Simulation summary

| formula | space group | system | functional | remark | result | measured |
|---|---|---|---|---|---|---|
| orthorhombic Sc5As2 | #63 | - | GGA-PBEsol | - | calculated energy gap 0.00 eV | - |
| cubic IrAl2 (110) | #225 | - | r²SCAN | - | work function Φ 4.54 eV | - |
| trigonal Ti4V2O9 (01-12) | #165 | - | r²SCAN | - | Ead (intact H2, r2SCAN) -0.33 eV | - |
| tetragonal ordered Co3Ge0.5Si0.5 | #141 | - | r²SCAN | - | E_form -0.13 eV/atom | - |
| tetragonal DyCu4Al8 | #139 | - | r²SCAN | 4f moments left out | total magnetic moment per atom 0.00 μB per atom | - |
| rhombohedral AgCrSe2 | #160 | - | r²SCAN+rVV10 | - | total magnetic moment per atom 0.00 μB per atom | saturation moment per atom 0.7 μB (hexagonal delafossite-type, polar R3m, single crystal, in a saturating field, pulsed-field magnetization) |
| tetragonal Ga2PBr3 | #122 | - | r²SCAN | - | V/N 28.0 A^3/atom | - |
| hexagonal LiTiW3Si8N16 | #194 | - | r²SCAN | - | Young's modulus 191 GPa | - |
| VO2F | P3121 | - | HSE | - | V/N 12.5 A^3/atom | - |
| rhombohedral IrCu | #166 | - | r²SCAN | - | E_form 0.08 eV/atom | - |
| Hg5Ga2Se8 | P-4 | - | the study of doping limits (r²SCAN, against HSE06's band edges) | - | EF − EV at the p-type doping limit 0.79 eV; n-type doping limit below the conduction band minimum -0.12 eV | - |
| Sr5Ta6O20 | P-1 | - | r²SCAN+rVV10 | - | weighted surface energy of the Wulff shape 1.03 J/m^2; area fraction of the dominant facet family in the Wulff shape 45 %; flatness of the minimum-surface-energy crystal shape 2.11; degree of elongation of the equilibrium particle shape 1.02; Wulff crystal sphericity 0.83; E_form (5 nm NP) -3.221 eV/atom | - |
| Ta2InC | R-3m | (0001) surface | r²SCAN | - | surface energy γ 0.99 J/m^2 | - |
| monoclinic Cr2Te4O11 | #4 | - | r²SCAN | - | calculated energy gap 2.30 eV | - |
| Al2Si8C7N3 | P-4m2 | - | r²SCAN | - | total magnetic moment per atom 0.00 μB per atom | - |
| orthorhombic Cu2TaNiTe4 (001) | #42 | - | learned potential, on a structure that it relaxed and DFT didn't | - | E_ads of CO (MLIP energy and geometry, no DFT relaxation) -1.65 eV | - |
| tetragonal Ca2NiO3Br | #129 | - | r²SCAN+rVV10 | the magnetic order is undecided | total magnetic moment per atom 0.14 μB per atom | - |
| monoclinic CsHf4N5 | #11 | - | r²SCAN+rVV10 | - | E_form -1.75 eV/atom | - |
| ScMnB2 | Pnma | - | r²SCAN | - | site magnetic moment (max.) 2.24 μ_B; μ0M 0.00 T; magnitude of the spin polarisation P at the Fermi energy 0.00 %; ferromagnetic stabilization energy relative to the lowest competing magnetic order -32 meV per magnetic atom | - |
| trigonal NiAs2O6 | #162 | - | r²SCAN | - | rigidity modulus 97 GPa; Young's modulus 246 GPa | - |
| orthorhombic CuCl2 | #58 | - | HSE | - | calculated energy gap 2.88 eV | - |
| Mn4Al4Ge | P4/nmm | (001) surface, slab: large | BEEF-vdW, on RPBE's structures | - | ΔE_ads of H* (DFT, BEEF-vdW) -0.40 eV; ΔE_ads of S* (DFT, BEEF-vdW) -1.11 eV; E_ads(H) − E_ads(S) (BEEF-vdW) 0.71 eV | - |
| triclinic Ca15Zn4BeO20 | #1 | - | r²SCANh | - | electronic part of the relative permittivity (εel) 3.52; lowest optical phonon frequency at Γ 60 cm-1; maximum zone-center phonon frequency with LO-TO splitting 855 cm-1 | - |
| tetragonal Cs3AgSn4 | #115 | - | r²SCAN+rVV10 | - | rigidity modulus 9 GPa; Young's modulus 22 GPa | - |
| TiHgGa2 | P4/mmm | - | r²SCAN | - | density 9.53 g/cm^3; decomposition energy (negative if stable) 175 meV per atom; cohesive energy per atom 2.89 eV/atom; DOS at the Fermi level 0.37 per eV per atom | - |
| trigonal SrMg2I6 | #162 | - | r²SCAN | - | density 4.26 g/cm^3; decomposition energy (negative if stable) 42 meV per atom; cohesive energy per atom 2.85 eV/atom | - |
| tetragonal RbSiTe2 | #121 | - | r²SCAN | - | density 3.16 g/cm^3; cohesive energy per atom 3.09 eV/atom | - |
| ScHfSb | P4/nmm | (001) surface | r²SCAN | - | work function Φ 2.84 eV | - |
| orthorhombic LaGdO3 | #62 | - | r²SCAN | - | V/N 15.8 A^3/atom | - |
| hexagonal ZrTa2Ga2C2 | #194 | - | r²SCAN | - | rigidity modulus 106 GPa; Young's modulus 264 GPa | - |
| orthorhombic ZnBe3Te4 (100) | #31 | - | r²SCAN+rVV10 | - | surface energy γ 0.49 J/m^2 | - |
| triclinic Mg6VMn3Fe5H30 | #1 | - | r²SCAN | - | V/N 7.1 A^3/atom | - |